Simulation summary

Calculations on PbZnSSe in P3m1 (P = 4 GPa) with HSE06@PBE yield a calculated direct gap Eg,dir of 1.520 eV. Calculations on Fe6PtGe in P4/mmm (-2.4% uniaxial strain along [001]) with WC yield a calculated Eg of 0.00 eV. Calculations on cubic SrTiO3 in Pm-3m with GLLB-SC (remark: doubtful) yield a hole effective mass (harmonic mean over directions) of 1.955 m0. Calculations on Mo2S3Se in P3m1 (-1% uniaxial strain along [0001]) with PET-MAD-S 1.6+D3(BJ) (machine-learned potential) yield a mean atomic volume of 18.3 Å³/atom. Calculations on zinc-blende HgTe with PBEsol yield a mass density of 7.842 g/cm3, a ⟨dNN⟩ of 2.826 Å, a cell length a of 6.526 Å and a minimum pair distance r_min around Hg sites of 2.826 Å. As measured, it has a density of 8.079 g/cm³ (single crystal, 290 K) and a = 6.46 Å (coloradoite, cubic). Calculations on PbSnO3 in Amm2 with HSE06 yield a calculated Eg of 2.13 eV. Experimentally, PbSnO3 (Fd-3m) has a band gap of 2.8 eV (powder, UV-vis diffuse reflectance). Calculations on AgPdV2F11 in P-1 with r2SCAN yield a net magnetization of 0.27 μ_B/atom. Calculations on anhydrite (CaSO4) in Cmcm (+1.6% uniaxial strain along [100]) with PBEsol yield an average electron effective mass of 0.53 m0. Calculations on InGa2AlP4 in P-4m2 (+4.5% uniaxial strain along [001]) with HSE06@PBE yield a calculated Eg of 1.97 eV. With PBE, we obtain for Sc3GaN4 in R-3m an elastic modulus C13 of 88.78 GPa, an elastic modulus C33 of 411.9 GPa, an elastic modulus C44 of 95.52 GPa, a polycrystalline Poisson's ratio ν (Hill average) of 0.261, a speed of sound (longitudinal, polycrystalline) of 8.462 km/s and a polycrystalline transverse sound velocity of 4.812 km/s. Calculations on Pb2Zn2SeSTe2 in P3m1 with PBEsol yield a mass density of 5.898 g/cm3, a ⟨dNN⟩ of 2.572 Å, a cell length a of 4.328 Å, a c-axis length of 15.82 Å and an average distance from the Pb site to its 4 nearest neighbors of 2.952 Å. Calculations on SrCaTi2O6 in I-42m ((001) biaxial strain, ε = +1.6%) with r2SCAN (remark: doubtful) yield an average electron effective mass of 1.50 m0. Calculations on Li2TaNbO6 in C2 with PBE (remark: doubtful) yield a hole effective mass (harmonic mean over directions) of 1.471 m0. With PBE+D3(BJ), we obtain for AlB2As3 in P-3m1 a mean atomic volume of 16.2 Å³/atom. Calculations on LaYN2 in R-3m with PET-OMAD-S (machine-learned potential) yield a mean atomic volume of 16.2 Å³/atom. With PBE, we obtain for Al2AsP in R3m a hole effective mass (harmonic mean over directions) of 0.285 m0.